First-principles data

According to PBE+D3, Zn2CdO3 [Cmc2_1] ((001) plane strained biaxially by +2%) has a computed band gap of 0.30 eV. According to PW91, MnFe3 [P4/mmm] has a computed band gap of 0.00 eV. According to HSE06@PBE, SrLaAlO4 (LSAO) [I4mm] has a computed band gap of 4.99 eV. At the GLLB-SC level, Mg2SSe [P-4m2] (uniaxial [110] strain of +1%) shows a computed band gap of 5.37 eV. At the HSE06@PBE level, Zr3GeO8 [I-42m] shows a computed band gap of 6.05 eV. According to LDA, NbReB [Fmmm] has a computed band gap of 0.00 eV. At the GGA-PBEsol level, Sc2GaN3 [P-3m1] shows a computed band gap of 0.72 eV. At the GGA-PBEsol level, GeO2 [I41/amd] shows a computed band gap of 2.36 eV. In the lab, GeO2 (rutile, P42/mnm) shows a band gap of 4.68 eV (10 K, optical absorption).